CaU(PO4)2 (Pnma): calculated and measured properties

### Volume
| source | value | notes |
|---|---|---|
| r2SCAN+U | 12.48 Å³/atom | calculated |
| lab | 12.39 Å³/atom | diffraction |